DFT results

compound; symmetry; observed; theory; remark; result
CaFe2S4; No. 66; -; r²SCAN linear response, mean field; -; mean-field Néel temperature T_N from linear-response theory 1755 K
ZrSiP2N6; No. 15; -; r2SCAN; -; B0 248 GPa
Na5FeS4; No. 11; -; r2SCAN; -; V/N 22.1 A^3/atom
lithium hexafluorogermanate; No. 150; volume 10.48 Å³/atom (diffraction); r2SCAN; -; V/N 10.3 A^3/atom
Li4AgI5; Cc; -; PBE; -; computed E_gap 3.38 eV
alpha-manganese monoarsenide; -; -; r2SCAN; -; "spin polarization ratio at the Fermi energy (absolute value) 8 %; energy of the lowest non-ferromagnetic order relative to the ferromagnetic state 71 meV per magnetic atom"
ThRuAl2; No. 63; -; r2SCAN; -; computed E_gap 0.00 eV
YHS; P-6m2; -; r²SCANh; -; "computed min. direct gap 3.16 eV; mass per unit volume 4.46 g cm⁻³; E_hull (compound itself excluded from the hull) -81 meV/atom"
triclinic cupric tungstate; -; density 7.5 g/cm³ (298 K); r²SCAN+rVV10; -; "mass per unit volume 7.90 g cm⁻³; E_hull (compound itself excluded from the hull) -10 meV/atom; cohesive energy per atom 5.82 eV atom⁻¹"
FeH2BO3(OH); No. 2; -; r²SCAN+U+rVV10; -; V/N 8.8 A^3/atom
Pd2AgCd; Fm-3m; -; r2SCAN; -; net spin moment 0.00 μB per atom
RbYTe2; No. 194; -; PBE; -; ΔHf -1.41 eV atom⁻¹
LiTlCl2; No. 140; -; r²SCANh; -; computed E_gap 2.76 eV
Rb2NiS2; No. 71; -; PBE; -; "mass per unit volume 3.82 g cm⁻³; cohesive energy per atom 3.30 eV atom⁻¹"
MgSn(BO3)2; No. 148; volume 9.55 Å³/atom (diffraction); r2SCAN; -; V/N 9.6 A^3/atom
Cs2SrMgH6; Fm-3m; -; r2SCAN; -; "mass per unit volume 3.49 g cm⁻³; E_hull (compound itself excluded from the hull) 32 meV/atom; cohesive energy per atom 2.29 eV atom⁻¹"
CsNi2F6; No. 74; -; r²SCAN+U; -; ΔHf -2.33 eV atom⁻¹
CdI2-type vanadium(II) iodide; No. 164; formation enthalpy -63 kcal/mol (CdI2 type, 298 K); r²SCAN+U; -; ΔHf -0.78 eV atom⁻¹
cubic Cs3AlF6; Fm-3m; -; r2SCAN; -; net spin moment 0.00 μB per atom
InPS4; No. 82; band gap 3.44 eV; HSE06; -; computed E_gap 3.46 eV
PbZrF6; Ama2; -; PBE; -; V/N 25.9 A^3/atom
Na2FeRuO4; No. 10; -; r²SCAN+U; -; ΔHf -1.60 eV atom⁻¹
hexagonal Cs2NaFeF6; No. 166; -; r2SCAN; the magnetic order is undecided; net spin moment 0.00 μB per atom
K3Li4Fe2S6; No. 12; -; r2SCAN; -; net spin moment 0.00 μB per atom